DFT results

Crystal  Space group  System  Functional  Remark  Result  measured
ZnCd4MgO6  Pm  -  SevenNet-l3i5 (machine-learned potential)  -  polycrystalline shear modulus in the Voigt-Reuss-Hill approximation 18.29 GPa; Hill-averaged Young's modulus 50.97 GPa; highest zone-center phonon frequency of the computed cell 576.4 cm^-1; E_mix (ref. Mg5ZnO6 and Cd5ZnO6, both P-4m2) 12.25 meV atom⁻¹; Poisson's ratio (Voigt–Reuss–Hill average) 0.394; polycrystalline longitudinal sound velocity 4.721 km/s  -
K2GeBr4  C2/m  -0.5% biaxial strain in the (001) plane  LDA  -  computed energy gap 2.2 eV  -
SnPbSSe  R-3m  -  LDA  doubtful: it includes the strain energy of another functional's geometry  ΔE_f -0.5 eV/atom  -
AuMn2Ge  P4/mmm  -  GGA-PBEsol  without LO-TO splitting  highest-frequency Γ mode without LO–TO splitting 251 cm^-1  -
Zr2SnS5Se  P3m1  -  PET-OMAD-S+D3(BJ) (machine-learned potential)  -  V/N 21 Å3/atom  -
Pt2Ta  Cmcm  -  AM05  -  electronic DOS in a window of about ±0.2 eV centered on the Fermi energy 0.464 states/eV per atom  -
W3Ti2TaC3  P3m1  -  rSCAN  -  computed energy gap 0.0 eV  -
CdAlInGeSbAs3  P1  -  OFR2  -  V/N 27 Å3/atom  -
Ni3N  P6322  -  r²SCAN  without LO-TO splitting  highest-frequency Γ mode without LO–TO splitting 623 cm^-1  -
TaFe2In  Fm-3m  -  r2SCAN+rVV10  -  computed energy gap 0.2 eV  -
bismuthinite (Bi2S3)  Pnma  -  rev-vdW-DF2  doubtful: it includes the strain energy of another functional's geometry  ΔE_f -0.5 eV/atom  formation enthalpy -143 kJ/mol
Al4SrBaS4Se4  C222  -  r2SCAN+rVV10  doubtful: it includes the strain energy of another functional's geometry  ΔE_f -1.6 eV/atom  -
AlBa2GeP  P2_1/m  -  r²SCAN  -  V/N 31 Å3/atom  -
Ni4MgIn5Sn2  P-42m  -  SOGGA  -  ΔE_f -0.2 eV/atom  -
Ag2Rh3Sb  P-3m1  -1.2% biaxial strain in the (0001) plane  r²SCAN  without LO-TO splitting  highest-frequency Γ mode without LO–TO splitting 222 cm^-1  -
ZrO2  P4_2/nmc  -  evGW0@PBEsol  -  computed minimum direct band gap 6.083 eV  ZrO2 (tetragonal, P42/nmc): smallest direct gap 5.87 eV (film, nanostructure, 5 nm layers in Al2O3 nanolaminate, Al2O3 absorption subtracted, optical transmission and reflection)
W4La2SiGe3C2  I4mm  -0.8% uniaxial strain along [110]  rev-vdW-DF2  -  computed energy gap 0.0 eV  -
AlHg2LiSe4  I-4  -  GGA-PBEsol  doubtful  static dielectric constant κ 14  -
Al3GaIn2N6  P3m1  -  PET-OMat-S (machine-learned potential)  -  polycrystalline shear modulus in the Voigt-Reuss-Hill approximation 85.29 GPa; Hill-averaged Young's modulus 216.5 GPa; second-order elastic constant C11 272.6 GPa; second-order elastic constant C12 98.04 GPa; second-order elastic constant C13 88.23 GPa; second-order elastic constant C33 314.1 GPa  -
TiNiSi4  R-3m  -  PET-OMat-S (machine-learned potential)  -  second-order elastic constant C44 89.73 GPa; Poisson's ratio (Voigt–Reuss–Hill average) 0.276; polycrystalline longitudinal sound velocity 7.124 km/s; polycrystalline shear wave velocity 3.966 km/s; elastic Debye temperature θ_D 535.0 K  -
Li2RbPBr6  R-3  -  GGA-PBEsol  doubtful  directionally averaged hole effective mass (harmonic mean) 2.440 m0  -
Ag5YBa2S6  C2/m  +1% biaxial strain in the (010) plane  GGA-PBEsol  -  lowest optical-branch frequency at the BZ center (negative for an imaginary mode) 36.15 cm^-1; ⟨ε_∞⟩ 7.691; directionally averaged long-wavelength refractive index 2.773  -
BiCd3ClI2  Pm  -  LDA+SOC  -  V/N 35 Å3/atom  -
Li6S2Se  I4/mmm  -1.5% biaxial strain in the (001) plane  r²SCAN  -  V/N 16 Å3/atom  -
ScMgTlCl6  P312  -  GGA-PBEsol  -  ΔE_f -1.9 eV/atom  -
BiSn6Au3Sb2  C2/m  -  optB86b-vdW  doubtful: it includes the strain energy of another functional's geometry  ΔE_f -0.1 eV/atom  -
Rh3IrTi4Sb4  P-43m  -  r²SCAN  -  ρ_calc 8.561 g/cm³; mean nearest-neighbour (NN) spacing 2.640 Å; unit cell dimension a 6.116 Å; mean bond length at the Rh site for 8-fold coordination 2.647 Å; mean bond length at the Ir site for 8-fold coordination 2.654 Å  -
SnPb2CaTe4  P4/mmm  -  MACE-MPA-0 (machine-learned potential)  -  B_0 38 GPa  -
Tl2OsTi  F-43m  -  SevenNet-l3i5 (machine-learned potential)  -  ΔE_f 0.5 eV/atom  -
Mg2HfTiO6  R3  -1.5% uniaxial strain along [0001]  r²SCAN  -  lowest optical-branch frequency at the BZ center (negative for an imaginary mode) 195.3 cm^-1; ⟨ε_∞⟩ 4.349; directionally averaged long-wavelength refractive index 2.086; refractive index difference n_e − n_o -0.061  -
CdCN2  R-3m  +3% biaxial strain in the (11-20) plane  r²SCAN  -  unit cell dimension c 15.02 Å; ρ_calc 4.628 g/cm³; mean nearest-neighbour (NN) spacing 1.523 Å; shortest Cd–neighbor distance in the first coordination shell 2.391 Å; longest Cd bond length in the first coordination shell 2.458 Å; ε_zz (z normal to the (11-20) plane) -3.164 %  unstrained CdCN2 (R-3m): a = 3.532, c = 14.555 Å (diffraction)
BaPtInSn2  Imm2  +0.8% biaxial strain in the (001) plane  PET-OMAD-S (machine-learned potential)  -  lowest optical-branch frequency at the BZ center (negative for an imaginary mode) 49.10 cm^-1  -